Crystal; Space group; Theory; Result; lab value
F7 Kr1 Nb1; P21/c; hybrid DFT (HSE06); computed band-gap energy 5.49 eV; -
Cu4 Pt8 Y1(001) slab; I4/mmm; DFT (r2SCAN); surface energy σ 1.69 J m-2; -
stannic selenide; Fd-3m; r2SCAN+rVV10; cell volume per atom 26.7 Å³ per atom; SnSe2 (P-3m1): volume = 25.73 Å³/atom (diffraction)
CaMgHf2N4; R-3m; DFT (r2SCAN); heat of formation -1.73 eV per atom; -